A (100)-oriented surface of GaAl2Sb2As (space group #44) (10.7 Å thick layer) was studied in DFT-PBE, where its ionization potential (IP) equals 4.89 eV.
Within hybrid DFT (HSE06), a free-standing 2D crystal of 2H-tungsten(IV) sulfide (space group #194) (number of layers: 1) is found to have an ionization potential (IP) of 6.07 eV. Experimentally, WS2 (R3m) has an ionisation energy of 5.74 eV (film, 1 layer).
Within DFT (LDA), a free-standing 2D crystal of SnSSe (remark: doubtful) is found to have an ionization potential (IP) of 6.44 eV.
A free-standing 2D crystal of InGaSe2 (space group #160) (layer count 2) was studied in BLYP+D3(BJ) (remark: doubtful), where its ionization potential (IP) equals 5.39 eV.